Calculated properties

Within optB86b-vdW, chalcopyrite CdGeAs2 (space group I-42d) is found to have a cell length a of 6.000 angstrom and a c lattice constant of 11.350 angstrom. Experiment gives CdGeAs2 (I-42d) a = 5.943, c = 11.217 Å (chalcopyrite, 298 K).
Within SCAN, hexagonal NbAu2 (space group P6/mmm, No. 191) is found to have a cell length a of 4.615 angstrom and a c lattice constant of 2.731 angstrom. As measured, it has a = 4.61, c = 2.72 Å (diffraction).